DFT results

[HSE06] Al2Li3 (R-3m, #166): unit cell dimension a = 4.433 Å, c lattice constant = 14.177 Å; vs measured: a = 4.482, c = 14.18 Å (powder X-ray diffraction)
[LAK] Zn4Si2O7(OH)2·H2O (Imm2): unit cell dimension a = 8.429 Å, unit-cell parameter b = 10.797 Å, c lattice constant = 5.134 Å; vs measured: a = 8.367, b = 10.73, c = 5.115 Å (diffraction, on the paper's own axes)
[RPBE] I5Nb (P-1, #2) (remark: it relaxed far from the starting structure): unit cell dimension a = 8.737 Å, unit-cell parameter b = 10.106 Å, c lattice constant = 12.133 Å, unit cell angle ∠(b, c) = 113.99 degrees, lattice angle β = 82.02 degrees, γ = 122.21 degrees; vs measured: a = 7.591, b = 10.322, c = 6.977 Å (X-ray diffraction, on the paper's own axes)
[HSE06] AgHf (P4/nmm, #129): unit cell dimension a = 3.438 Å, c lattice constant = 6.637 Å
[PBE+D3] BaN6 (P21/m, #11): unit cell dimension a = 5.473 Å, unit-cell parameter b = 4.367 Å, c lattice constant = 9.699 Å, lattice angle β = 99.37 degrees; vs measured: a = 5.448, b = 4.399, c = 9.613 Å (single crystal, single-crystal X-ray diffraction, on the paper's own axes)
[HSE06+D3] LaAuSb2 (P4/nmm): unit cell dimension a = 4.342 Å, c lattice constant = 10.388 Å; vs measured: a = 4.436, c = 10.432 Å (diffraction)
[PBE] B4Ce (P4/mbm, #127): unit cell dimension a = 7.176 Å, c lattice constant = 4.075 Å; vs measured: a = 7.205, c = 4.09 Å (UB4 type, X-ray diffraction)
[AM05] CeSi (Pnma, #62): unit cell dimension a = 8.098 Å, unit-cell parameter b = 3.834 Å, c lattice constant = 5.734 Å; vs measured: a = 8.3, b = 3.955, c = 5.952 Å (diffraction, on the paper's own axes)
[HSE06] YAG (Al5O12Y3): unit cell dimension a = 11.992 Å; vs measured: a = 12 Å (cubic)
[HSE06+D3] chalcopyrite CuGaTe2 (I-42d): unit cell dimension a = 5.957 Å, c lattice constant = 11.826 Å; vs measured: a = 5.994, c = 11.91 Å
[vdW-DF2] 1T-TiTe2 (P-3m1): unit cell dimension a = 3.969 Å, c lattice constant = 6.935 Å; vs measured: a = 3.77, c = 6.49 Å (hexagonal)
[B3LYP] delta-AuSn (P63/mmc, #194): unit cell dimension a = 4.473 Å, c lattice constant = 5.752 Å; vs measured: a = 4.323, c = 5.523 Å (NiAs (B8) type, powder, X-ray diffraction)
[LDA] β-CdO3Te (Pnma, #62): unit cell dimension a = 7.232 Å, unit-cell parameter b = 14.268 Å, c lattice constant = 10.874 Å; vs measured: a = 7.458, b = 14.522, c = 11.046 Å (293 K, diffraction, on the paper's own axes)
[rVV10] alpha-ClCs (Pm-3m, #221): unit cell dimension a = 4.097 Å; vs measured: a = 4.118 Å (ClCs type)
[RPBE] inverse spinel Fe3O4: unit cell dimension a = 8.482 Å; vs measured: a = 8.396 Å (inverse spinel)
[B3LYP] CV2 (Pbcn, #60): unit cell dimension a = 4.470 Å, unit-cell parameter b = 5.833 Å, c lattice constant = 4.993 Å; vs measured: a = 4.567, b = 5.744, c = 5.026 Å (diffraction, on the paper's own axes)
[LDA] YbAl2 (Fd-3m): unit cell dimension a = 7.696 Å; vs measured: a = 7.884 Å (powder XRD)
[r2SCAN+D4] LBO (B3LiO5): unit cell dimension a = 8.338 Å, unit-cell parameter b = 7.326 Å, c lattice constant = 5.179 Å; vs measured: a = 8.478, b = 7.398, c = 5.22 Å (98 K, diffraction, on the paper's own axes)
[revPBE] alpha-CdO4S (Pmn21, #31): unit cell dimension a = 6.589 Å, unit-cell parameter b = 4.996 Å, c lattice constant = 5.013 Å; vs measured: a = 6.558, b = 4.698, c = 4.719 Å (diffraction, on the paper's own axes)
[r2SCANh] YAH (AlO3Y): unit cell dimension a = 3.450 Å, c lattice constant = 11.333 Å; vs measured: a = 3.678, c = 10.52 Å (hexagonal)
[vdW-DF2] trirutile NiO6Ta2: unit cell dimension a = 4.843 Å, c lattice constant = 9.325 Å; vs measured: a = 4.7, c = 9.1 Å (trirutile)
[HSEsol] sperrylite (As2Pt): unit cell dimension a = 5.937 Å; vs measured: a = 5.94 Å (sperrylite, pyrite type, X-ray diffraction)
[rev-vdW-DF2] OsTe2 (Pa-3): unit cell dimension a = 6.451 Å; vs measured: a = 6.38 Å (C2 (pyrite type), diffraction)
[vdW-DF2] B2CNi2Tm (I4/mmm, #139): unit cell dimension a = 3.574 Å, c lattice constant = 10.629 Å; vs measured: a = 3.487, c = 10.586 Å (295 K, neutron diffraction)